{"formula": "tetradymite-type Bi2Se2Te", "case": "atomically thin sheet, layer number N = 1", "xc": "LDA", "ionization potential (IP) [eV]": 5.9}
{"formula": "TaNbN (11-20) surface", "sg": "P3m1", "case": "6.2 Å thick film", "xc": "PBEsol", "avg. NN distance rNN [Å]": 2.071, "film thickness measured between the outermost atomic centers [Å]": 4.608, "shortest interatomic distance d_min [Å]": 2.008}
{"formula": "CoPtPdNi", "sg": "P4mm", "xc": "EAM (force field)", "C44 [GPa]": 90.31, "ν (Hill average)": 0.360, "polycrystalline longitudinal sound velocity [km s⁻¹]": 4.524, "speed of sound (shear waves, polycrystal) [km s⁻¹]": 2.114, "Debye temperature derived from elastic moduli [K]": 302.2}
{"formula": "In2GaAsSb2 (010) surface", "sg": "Imm2", "case": "13.5 Å thick film", "xc": "PBE+D3", "remark": "doubtful: it includes the strain energy of another functional's geometry", "surface formation energy [J/m^2]": 0.5}
{"formula": "BiSbTe4 (010) surface", "sg": "C2/m", "case": "9.2 Å thick film", "xc": "PBE", "electron affinity χ [eV]": 4.0}
{"formula": "MoWTe4", "sg": "C2/m", "xc": "rVV10", "ΔEf [eV per atom]": -0.1}
{"formula": "Ti2HfCN2", "sg": "P3m1", "case": "neutral interstitial B (B_i), 24-atom supercell, referenced to the pure elements", "xc": "LDA", "remark": "doubtful: it includes the strain energy of another functional's geometry", "defect formation energy [eV]": 2.5}
{"formula": "Fe3Ga", "case": "(111) film, about 8 Å thick, with Pt for the outermost Fe", "xc": "r2SCAN+rVV10", "workfunction [eV]": 4.9}
{"formula": "MoWS2Te2", "sg": "P3m1", "case": "neutral Te vacancy (next to 3 Mo), 24-atom cell", "xc": "r2SCANh", "remark": "doubtful: the step to a band edge, which was taken from another method's bands, may not hold here", "computed energy gap between occupied and unoccupied states [eV]": 0.000}
{"formula": "In5AlN6", "sg": "P31m", "case": "(10-10) surface, 5.2 Å film", "xc": "PBEsol", "surface formation energy [J/m^2]": 1.6}
{"formula": "A-type Y2O3", "sg": "P-3m1", "case": "(0001) surface, 11.6 Å film", "measured": "Y2O3 (cubic, Ia-3): mean surface energy = 1.66 J/m² (surface enthalpy)", "xc": "CHGNet 0.3.0 (machine-learned potential)", "surface formation energy [J/m^2]": 0.6}
{"formula": "VNiSi (110) surface", "sg": "F-43m", "case": "9.7 Å thick film", "xc": "optB88-vdW", "remark": "doubtful: it includes the strain energy of another functional's geometry", "surface formation energy [J/m^2]": 2.0}
{"formula": "ZnS", "sg": "P3m1", "case": "substitutional Ga on the Zn site (Ga_Zn), 1/18 substitution", "xc": "PBE", "remark": "doubtful: the moment doesn't fit the electron count, so bands are partly filled on this k-mesh", "total magnetic moment per cell [Bohr magnetons]": 0.782, "max. atomic spin moment ms [Bohr magnetons]": 0.218}
{"formula": "CaMgO4", "sg": "P2_1/c", "xc": "r²SCAN", "remark": "doubtful: it includes the strain energy of another functional's geometry", "ΔEf [eV per atom]": -2.0}
{"formula": "HfTaB2 (110) surface", "sg": "P4/mmm", "case": "9.3 Å thick film", "xc": "LDA", "remark": "doubtful: it includes the strain energy of another functional's geometry", "surface formation energy [J/m^2]": 2.7}
{"formula": "LiNbO3-type MgSiO3", "case": "neutral antisite Si on the Mg sublattice (Si_Mg), 40 atoms per supercell", "measured": "undoped MgSiO3 (enstatite, Pbca): band gap = 8.8 eV (300 K, normal-incidence specular reflectance)", "xc": "r2SCAN+D3(BJ)-ATM", "computed largest eigenvalue gap in the neighborhood of the Fermi level [eV]": 3.555, "computed energy gap between occupied and unoccupied states [eV]": 2.866}
{"formula": "CdZnO2", "sg": "Cm", "case": "(010) surface, 5.1 Å film", "xc": "HSE06", "electron affinity χ [eV]": 4.3}
{"formula": "molybdite (MoO3)", "measured": "a = 13.855, b = 3.699, c = 3.962 Å (diffraction, on the paper's own axes), density = 4.7 g/cm³ (given as relative density)", "xc": "rev-vdW-DF2", "lattice parameter a [Å]": 14.14, "b [Å]": 3.703, "unit-cell parameter c [Å]": 3.902, "density ρ [g cm⁻³]": 4.680, "avg. NN distance rNN [Å]": 1.770, "average layer-to-layer distance [Å]": 7.068}
{"formula": "LiMnVO4", "sg": "Cmcm", "xc": "PBEsol", "remark": "not the ground state", "ΔEf [eV per atom]": -2.1}
{"formula": "ScAlO3", "sg": "R3c", "xc": "rigid-ion Morse (force field)", "remark": "without LO-TO splitting", "highest-frequency Γ mode without LO–TO splitting [cm^-1]": 827}
{"formula": "WS2", "sg": "P6_3/mmc", "case": "atomically thin sheet, 4 layers thick", "measured": "WS2 (R3m): ionisation energy = 5.74 eV (film, 1 layer)", "xc": "r2SCAN+rVV10", "ionization potential (IP) [eV]": 5.4}
{"formula": "rock-salt ZrN (001) surface", "case": "13.8 Å thick film", "measured": "ZrN (Fm-3m): work function = 3.9 eV", "xc": "PBE", "workfunction [eV]": 2.3}
{"formula": "H2CrO2", "sg": "Cmc2_1", "case": "atomically thin sheet, layer number N = 1", "xc": "HSEsol", "remark": "not the ground state", "ionization potential (IP) [eV]": 3.8}
{"formula": "In3As2Sb", "sg": "P1", "xc": "r²SCAN", "lattice parameter a [Å]": 4.434, "b [Å]": 7.671, "unit-cell parameter c [Å]": 11.70}
{"formula": "fluorite-type Al2Cu", "xc": "PBEsol", "density of states N(E) averaged over approximately EF ± 0.2 eV [states/eV per atom]": 0.280, "average electron speed at the Fermi level [10⁵ m/s]": 11.46}
{"formula": "MgZnO2 (110) surface", "sg": "P4/mmm", "case": "8.5 Å thick film", "measured": "MgZnO2 (alloy, P63mc): band gap = 4.5 eV (film)", "xc": "r2SCAN+D4", "computed minimum direct energy gap [eV]": 3.407}
{"formula": "Ruddlesden-Popper Ba2SnO4", "sg": "I4/mmm", "case": "(001) surface, 13.3 Å film", "xc": "HSE06@PBE", "electron affinity χ [eV]": 1.1}
{"formula": "Sr2ScVO6", "sg": "I4/m", "xc": "B3LYP", "computed largest eigenvalue gap in the neighborhood of the Fermi level [eV]": 3.003, "computed energy gap between occupied and unoccupied states [eV]": 3.003}
{"formula": "Bi2CoAlO6", "sg": "Pmm2", "case": "neutral O vacancy defect (Vac_O) (next to 2 Al), 30 atoms per supercell", "xc": "rev-vdW-DF2", "remark": "not the ground state", "computed energy gap between occupied and unoccupied states [eV]": 0.068}
{"formula": "MgZn4O5", "sg": "Cm", "case": "neutral H interstitial, 30-atom cell, from the pure elements", "xc": "PBE", "remark": "doubtful: it includes the strain energy of another functional's geometry", "defect formation energy [eV]": 1.6}
{"formula": "PdTe2", "sg": "P-3m1", "case": "(10-10) surface, 14.2 Å film", "xc": "WC", "workfunction [eV]": 4.8}
{"formula": "BN", "sg": "P-6m2", "measured": "BN (hexagonal, P63/mmc): formation enthalpy = -252.5 kJ/mol, or -1.308 eV/atom (298 K)", "xc": "revTPSS", "remark": "doubtful: it includes the strain energy of another functional's geometry", "ΔEf [eV per atom]": -1.2}